DFT-PBEsol gives SrAlSiH (P3m1) a cell parameter a of 4.210 Å, a c-axis lattice parameter of 4.799 Å, a crystal density of 3.239 g/cc and an average nearest-neighbor distance of 2.116 Å. Measurements on it find a = 4.214, c = 4.952 Å (powder).
DFT-r2SCAN gives BaCO3 (R3m) (ε_[0001] = +1.5%, uniaxial) a cell parameter a of 5.350 Å, a crystal density of 4.357 g/cc, an average nearest-neighbor distance of 1.583 Å, a min. O–1NN distance of 1.294 Å and a d_max from O to its first coordination shell of 1.294 Å. Measurements on unstrained BaCO3 (Pnma) find a density of 4.3 g/cm³ (synthetic).
DFT-r2SCAN predicts that Cs2AgSbCl6 double perovskite (Fm-3m) has a cell parameter a of 10.69 Å, a crystal density of 3.846 g/cc and an average nearest-neighbor distance of 2.881 Å. As measured, it has a = 10.664 Å (single crystal, 213 K, single-crystal X-ray diffraction).
DFT-PBEsol predicts that HfVWC2 (R3m) has a cell parameter a of 3.080 Å, a c-axis lattice parameter of 21.55 Å, a crystal density of 12.31 g/cc and an average nearest-neighbor distance of 2.118 Å.
DFT-PBEsol predicts that zinc-blende CdS (F-43m) (at p = 4 GPa) has a cell parameter a of 5.724 Å, a crystal density of 5.118 g/cc, an average nearest-neighbor distance of 2.478 Å, a min. Cd–1NN distance of 2.478 Å, a d_max from Cd to its first coordination shell of 2.478 Å and a volumetric strain of -5.511 %. When CdS (cubic, F-43m) at ambient pressure is measured, a = 5.82 Å (X-ray diffraction) and the density is 4.82 g/cm³.
DFT-PBEsol gives Mg2Si (Fm-3m) (ε_[111] = +1%, uniaxial) a cell parameter a of 6.338 Å, a crystal density of 2.001 g/cc, an average nearest-neighbor distance of 2.738 Å, a min. Mg–1NN distance of 2.738 Å, a d_max from Mg to its first coordination shell of 2.762 Å and a mean transverse normal strain of -0.175 %. In experiments on unstrained Mg2Si (antifluorite, Fm-3m), a = 6.338 Å (298 K). In experiments on unstrained Mg2Si (cubic, Fm-3m), the density is 1.94 g/cm³ (298 K).
DFT-PBEsol predicts that zinc-blende BeS (at p = 9 GPa) has a cell parameter a of 4.711 Å, a crystal density of 2.610 g/cc, an average nearest-neighbor distance of 2.040 Å, a min. Be–1NN distance of 2.040 Å, a d_max from Be to its first coordination shell of 2.040 Å and a volumetric strain of -7.633 %. Measurements on BeS (cubic, F-43m) at ambient pressure find a density of 2.36 g/cm³ (298 K). Measurements on BeS (zincblende, F-43m) at ambient pressure find a = 4.853 Å.
DFT-r2SCAN predicts that Si2CSn (Fmm2) has a cell parameter a of 3.677 Å, a b-axis lattice constant of 8.951 Å, a c-axis lattice parameter of 9.069 Å, a crystal density of 4.159 g/cc, an average nearest-neighbor distance of 1.994 Å and a min. C–1NN distance of 1.918 Å.
DFT-PBEsol gives BeHgS2 (R3m) (+1.2% uniaxial strain along [0001]) a cell parameter a of 3.709 Å, a c-axis lattice parameter of 19.41 Å, a crystal density of 5.899 g/cc, an average nearest-neighbor distance of 2.197 Å, a min. Be–1NN distance of 2.048 Å and a d_max from Be to its first coordination shell of 2.231 Å.
DFT-PBEsol gives B19 WIr a cell parameter a of 4.445 Å, a b-axis lattice constant of 2.759 Å, a c-axis lattice parameter of 4.810 Å, a crystal density of 21.17 g/cc and an average nearest-neighbor distance of 2.714 Å. Experiment gives WIr (Pmma) a = 4.452, b = 2.76, c = 4.811 Å (diffraction, on the paper's own axes).
DFT-PBEsol predicts that ordered In0.5Al0.5N (P3m1) has a cell parameter a of 3.307 Å, a c-axis lattice parameter of 5.454 Å, a crystal density of 5.459 g/cc, an average nearest-neighbor distance of 1.954 Å, a min. In–1NN distance of 2.096 Å and a d_max from In to its first coordination shell of 2.178 Å.
DFT-PBEsol predicts that B2 ScAg (Pm-3m) (at 10 GPa) has a cell parameter a of 3.284 Å, a crystal density of 7.168 g/cc, an average nearest-neighbor distance of 2.844 Å, a min. Ag–1NN distance of 2.844 Å, a d_max from Ag to its first coordination shell of 2.844 Å and a volumetric strain of -8.479 %. In experiments on ScAg (CsCl type, Pm-3m) at ambient pressure, a = 3.412 Å (298 K).